Task: estimate the r2SCAN0 result for SnSiO4 (space group P2) (on the lattice of TiSiO4).
Answer: theoretical band gap 5.7 eV

Q: What does DFT-PBEsol give for alpha-AlLiO2 (space group R-3m)?
A: The theoretical band gap is 6.2 eV.

Q: What does GLLB-SC give for hexagonal SiO2 (space group P6222) (-0.5% strain applied along the [0001] axis)?
A: The theoretical band gap is 9.6 eV.
Experimentally, unstrained SiO2 (amorphous, fused silica) has a band gap of 8.9 eV.

Q: What does DFT-PBE give for rhombohedral Au3Ca2Sb3O8 (space group R32) (using the Sr2Au3Sb3O8 cell parameters)?
A: The theoretical band gap is 0.0 eV.

Task: estimate the r2SCAN+D3(BJ)-ATM result for an isolated sheet of YSbTe2Se.
Answer: theoretical band gap 1.4 eV

Q: What does GW (G0W0 from PBE) give for hexagonal ordered W0.5Mo0.5Se2 (space group P-6m2) (-2.25% strain applied along the [0001] axis)?
A: The theoretical band gap is 1.0 eV.
Experimentally, W0.5Mo0.5Se2 (monolayer, P63/mmc) has an optical gap of 1.65 eV (monolayer, 12 K, photoluminescence).

Task: estimate the PBE+D3(BJ) result for monoclinic Sn2Cu3Ag3 (space group Pm).
Answer: theoretical band gap 0.0 eV

Q: What does DFT-r2SCAN give for Rh2ZnO4 spinel?
A: The theoretical band gap is 1.4 eV.
In the lab, it shows an optical gap of 2.1 eV (absorption onset, p-type).

Task: estimate the DFT-r2SCAN result for PtNiAl2 (space group P4/mmm) (+1.12% shear strain between [010] and [001]).
Answer: theoretical band gap 0.0 eV

Task: estimate the HSE06@PBE result for tetragonal WO3 (space group P4/nmm).
Answer: theoretical band gap 2.2 eV
Experimentally, WO3 (phase not stated) has a band gap of 2.6 eV (direct).

Q: What does DFT-PBE give for ZnGeTi2O6 (space group R3) (-1% biaxial strain in the (0001) plane)?
A: The theoretical band gap is 1.5 eV.

Q: What does DFT-PBEsol give for tetragonal CsSi (space group I41/acd) (+2.25% equibiaxial strain in (100))?
A: The theoretical band gap is 1.1 eV.

Task: estimate the RPBE result for rhombohedral InLaO3 (space group R-3c) (+1% strain applied along the [0001] axis).
Answer: theoretical band gap 3.1 eV

Task: estimate the AM05+SOC result for tetragonal Pb2SbCl (space group P4/mmm).
Answer: theoretical band gap 0.0 eV

Q: What does HSEsol give for shandite-type Sn2Ni3S2?
A: The theoretical band gap is 0.0 eV.
Measurements on it find a band gap of 0 eV (metallic, no gap).

Task: estimate the optB88-vdW result for monoclinic PdTiSi2 (space group P21/m).
Answer: theoretical band gap 0.0 eV